Simulation summary

formula; symmetry; case; method; remark; result; experiment
Rb4PBr; P-6m2, No. 187; -; DFT (PBEsol); -; E_f -0.67 eV atom⁻¹; -
MoWTa2S8; Pmm2, No. 25; -3% biaxial strain in the (010) plane, other dimensions held; r2SCAN+D3(BJ); -; "avg. NN distance r_NN 2.402 Å; min. S–1NN distance 2.396 Å; maximum first-shell bond length around sulfur 2.437 Å"; -
ScTaNb2Mn2; Imm2; at 10 GPa; PET-OMAD-S (machine-learned potential); -; cell volume per atom 15.0 Å^3/atom; -
Ge5Si; P3m1, No. 156; -; hybrid DFT (HSE06); -; calculated band-gap energy 1.00 eV; -
NaLiNb2O6; R3; at 8 GPa; vdW-DF-C09; -; cell volume per atom 10.7 Å^3/atom; -
AlBN2; P-4m2; -1% biaxial strain in the (100) plane; GW (G0W0 from PBE); -; calculated lowest direct band-gap energy E_dir 4.381 eV; -
HfCa2GeO6; P4/mmm, No. 123; -; CHGNet 0.3.0 (machine-learned potential); without LO-TO splitting; highest Γ-point phonon frequency 819 cm⁻¹; -
Dy2Ni3Si6; Cmmm; -; DFT (PBE); -; "a-axis length 9.233 Å; length of lattice vector b 10.38 Å; length of lattice vector c 3.679 Å"; -
Pt2ZrLi; Fm-3m, No. 225; -; PW91; -; cell volume per atom 16.6 Å^3/atom; -
MoTiTa2C2; P3m1, No. 156; -; PET-OMAD-S (machine-learned potential); -; E_f -0.58 eV atom⁻¹; -
Al3CuNi2; Pm, No. 6; +1.5% biaxial strain in the (100) plane, other dimensions held; DFT (PBEsol); -; "avg. NN distance r_NN 2.473 Å; min. Cu–1NN distance 2.520 Å; maximum first-shell bond length around copper 2.831 Å"; -
Rb4GeS4; P-43m, No. 215; -1.5% biaxial strain in the (001) plane; SevenNet-0 (machine-learned potential); -; cell volume per atom 34.1 Å^3/atom; -
Al5Ni3; P4/mmm, No. 123; +2% biaxial strain in the (001) plane; EAM (force field); doubtful: it relaxed to a cell whose proportions differ from the given one's by over 8%; cell volume per atom 12.5 Å^3/atom; -
ordered Zr0.25Ti0.75N; Pm-3m, No. 221; -; DFT (r2SCAN); -; cell volume per atom 10.3 Å^3/atom; -
BiSbS3; R3m; +3% uniaxial strain along [1-100], other dimensions held; vdW-DF-cx; -; calculated lowest direct band-gap energy E_dir 0.227 eV; -
AgInO; C2/m, No. 12; -; DFT (LDA); -; DOS near E_F (about ±0.4 eV) 0.185 states/eV per atom; -
GeSi2O6; C222; on the lattice of SnSi2O6; GLLB-SC; doubtful; hole effective mass m_h* harmonically averaged over directions 4.090 mₑ; -
Cd16Pt7MnPr6; Fm-3m, No. 225; -; DFT (PBE); -; a-axis length 13.80 Å; -
PdCuAgSb; F-43m, No. 216; on the lattice of AgCuPdAl; WC; -; "DOS near E_F (about ±0.2 eV) 0.236 states/eV per atom; Fermi-surface average of v_F 9.877 10⁵ m/s"; -
InBP2; R3m, No. 160; -; PBE+D3; -; cell volume per atom 18.3 Å^3/atom; -
MnFe; Pm-3m; -; DFT (r2SCAN); -; cell volume per atom 11.8 Å^3/atom; -
SbNbO4; Pna21; -0.5% biaxial strain in the (001) plane; DFT (PBEsol); without LO-TO splitting; highest Γ-point phonon frequency 882 cm⁻¹; -
Cd3Hg3SSe5; P3m1; -; DFT (PBE); -; cell volume per atom 29.6 Å^3/atom; -
willemite-II silicon nitride; -; +1% biaxial strain in the (001) plane; vdW-DF-C09; -; cell volume per atom 9.9 Å^3/atom; unstrained Si3N4 (P63/m): volume 10.42 Å³/atom (diffraction)
TaHfVS6; P3m1, No. 156; -2% uniaxial strain along [1-100]; PBE+D3(BJ); -; "DOS near E_F (about ±0.2 eV) 0.345 states/eV per atom; spin polarization near the Fermi level 29.61 %; maximum site-projected spin moment 1.058 Bohr magnetons; strain energy 3.476 meV atom⁻¹; uniaxial tensile stress (negative in compression) -2.890 GPa"; -
Al5Co2Ru3; P2/m, No. 10; +1.5% uniaxial strain along [100], other dimensions held; DFT (PBE); -; "avg. NN distance r_NN 2.538 Å; min. Al–1NN distance 2.511 Å; maximum first-shell bond length around aluminum 3.056 Å"; -
GaTaCGe; P3m1; -; DFT (PBEsol); -; DOS near E_F (about ±0.2 eV) 0.417 states/eV per atom; -
RuTiSr2O6; P4/mmm, No. 123; -; DFT (r2SCAN); -; net magnetic moment μ 0.20 μB/atom; -
Zn5HgTe6; Cm, No. 8; -; DFT (PBEsol); -; cell volume per atom 28.9 Å^3/atom; -
Sb10Te3; R-3m, No. 166; +3% biaxial strain in the (0001) plane; PET-OMat-S (machine-learned potential); -; cell volume per atom 33.7 Å^3/atom; unstrained Sb10Te3 (R-3m): volume 30.84 Å³/atom (293 K, diffraction)
PbCo; Pm-3m, No. 221; -; DFT (LDA); -; net magnetic moment μ 0.39 μB/atom; -
Ga2In2AsSb3; R3m, No. 160; -; PBE+D3(BJ); -; cell volume per atom 30.6 Å^3/atom; -